First-principles data

crystal	space group	case	observed	method	remark	result
GaZnAlO4	R3m	neutral Ga on the Zn site, 28-atom supercell	-	GGA-PBE	-	calculated widest gap near the Fermi level 2.030 eV; calculated gap between filled and empty levels 0.000 eV
alumina	R3m	neutral O vacancy (site 3 of 3), 35-atom supercell	undoped Al2O3 (phase not stated): band gap = 8.8 eV (direct)	HSE06@PBE	-	calculated widest gap near the Fermi level 4.490 eV; calculated gap between filled and empty levels 4.490 eV
TiGeO4	Cmmm	neutral Ge vacancy, 24-atom cell	-	RPBE	-	calculated widest gap near the Fermi level 1.572 eV; calculated gap between filled and empty levels 0.205 eV
zinc metasilicate	C2/m	neutral H at an interstitial site, 30-atom supercell	-	AM05	-	calculated widest gap near the Fermi level 2.684 eV; calculated gap between filled and empty levels 0.000 eV
In3AlO6	R3	Ge substituting for In (site 3 of 3), 16.7% Ge	-	HSE	doubtful: the moment doesn't fit the electron count, so bands are partly filled on this k-mesh	calculated widest gap near the Fermi level 2.328 eV; calculated gap between filled and empty levels 0.000 eV; net spin moment of the cell 0.778 μB; largest spin moment on one atom 0.279 μB
Al2GaN3	I4/mmm	-	Al2GaN3 (alloy, P63mc): band gap = 4.87 eV (film, optical transmittance and reflectance)	GGA-PBE	-	calculated widest gap near the Fermi level 2.656 eV; calculated gap between filled and empty levels 2.656 eV
Cd4SSeTe2	P3m1	neutral Se vacancy, 32-atom supercell	-	HSE	-	calculated widest gap near the Fermi level 1.425 eV; calculated gap between filled and empty levels 1.425 eV
Ga3Al2PAs4	R3m	-	-	PBE0	-	calculated widest gap near the Fermi level 2.558 eV; calculated gap between filled and empty levels 2.558 eV
Al6PN2As3	P31m	neutral P on the N site, 36-atom supercell	-	HSE	-	calculated widest gap near the Fermi level 0.836 eV; calculated gap between filled and empty levels 0.836 eV
Mg2CdZnS4	Pm	-	-	PBE0	-	calculated widest gap near the Fermi level 4.008 eV; calculated gap between filled and empty levels 4.008 eV
ordered Sn0.5Si2.5N4	Pm	neutral Si vacancy (site 4 of 5), 28-atom supercell	-	GGA-PBEsol	doubtful: the cell isn't fully relaxed	calculated widest gap near the Fermi level 2.290 eV; calculated gap between filled and empty levels 0.000 eV
novgorodovaite (CaCH2O3Cl)	-	neutral Li at an interstitial site, 32-atom supercell	-	HSE06@PBE	-	calculated widest gap near the Fermi level 3.827 eV; calculated gap between filled and empty levels 1.113 eV; net spin moment of the cell 1 μB; largest spin moment on one atom 0.108 μB
In4GaAl2P7	R3m	Zn substituting for In (site 3 of 4), x_Zn = 25%	-	GGA-PBEsol	-	calculated widest gap near the Fermi level 0.387 eV; calculated gap between filled and empty levels 0.000 eV
Sn2GeSiO8	Cmm2	neutral O interstitial, 24-atom cell	-	PBE0@PBE	-	calculated widest gap near the Fermi level 4.335 eV; calculated gap between filled and empty levels 4.335 eV
Mo2SBr2	Cmcm	Se substituting for Br (2-fold site), 1 in 12	undoped Mo2SBr2 (Cmcm): band gap = 1.64 eV (292 K, scanning tunnelling spectroscopy)	rVV10	-	calculated widest gap near the Fermi level 0.852 eV; calculated gap between filled and empty levels 0.000 eV
chalcopyrite magnesium silicon arsenide	I-42d	-	band gap = 1.83 eV	GGA-PBEsol	-	calculated widest gap near the Fermi level 1.054 eV; calculated gap between filled and empty levels 1.054 eV